First-principles data

Formula	Space group	Method	Result	observed
defect chalcopyrite Ga2HgS4	-	HSE06	a-axis lattice constant 5.597 Å; unit-cell parameter c 10.325 Å	a = 5.507, c = 10.23 Å (tetragonal)
wurtzite CdSe	-	revTPSS	a-axis lattice constant 4.351 Å; unit-cell parameter c 7.070 Å	a = 4.299, c = 7.01 Å (hexagonal)
Na2O3S	P-3, trigonal	PBE+D3	a-axis lattice constant 5.470 Å; unit-cell parameter c 6.048 Å	a = 5.441, c = 6.133 Å
ClNa	-	vdW-DF3-opt2	a-axis lattice constant 5.592 Å	a = 5.628 Å (fcc)
AsCV2 MAX phase	-	BLYP	a-axis lattice constant 3.170 Å; unit-cell parameter c 11.471 Å	a = 3.113 Å (powder, X-ray diffraction)
Br5Pb2Rb	I4/mcm, tetragonal	MS2	a-axis lattice constant 8.398 Å; unit-cell parameter c 14.891 Å	a = 8.43, c = 14.5 Å (K3_4)
α-CNb2	Pnma, orthorhombic	B3LYP	a-axis lattice constant 11.040 Å; cell length b 3.101 Å; unit-cell parameter c 5.000 Å	-
K2ZnSn2Se6	P4/ncc	HSEsol	a-axis lattice constant 8.182 Å; unit-cell parameter c 19.483 Å	a = 8.151, c = 19.57 Å (293 K, diffraction)
rhombohedral AgO3Ta	R3c, rhombohedral	vdW-DF2	a-axis lattice constant 5.689 Å; unit-cell parameter c 14.150 Å	a = 5.528, c = 13.716 Å (diffraction)
IK	Fm-3m, cubic	r²SCAN-L	a-axis lattice constant 7.039 Å	a = 7.066 Å (fcc, 298 K)
KSbSe2	P-1, triclinic	PBEsol	a-axis lattice constant 6.423 Å; cell length b 6.383 Å; unit-cell parameter c 12.415 Å; interaxial angle alpha 98.97 °; beta 99.57 °; γ 102.35 °	-
zinc-blende SZn	F-43m, cubic	AM05	a-axis lattice constant 5.372 Å	a = 5.409 Å (zincblende, pure end member of linear composition fit)
Cu2ZnSnS4	I-4	revPBE	a-axis lattice constant 5.520 Å; unit-cell parameter c 11.026 Å	a = 5.434, c = 10.856 Å (single crystal, stoichiometric)
KClO4	Pnma	PBEsol	a-axis lattice constant 8.844 Å; cell length b 5.671 Å; unit-cell parameter c 7.278 Å	a = 8.82 Å (oP24, on the paper's own axes)
rock-salt CsH	Fm-3m	BEEF-vdW	a-axis lattice constant 6.523 Å	a = 6.39 Å (powder, 300 K)
KSi2P3	C2/c	r²SCAN+D3	a-axis lattice constant 10.112 Å; cell length b 10.110 Å; unit-cell parameter c 20.935 Å; beta 96.93 °	-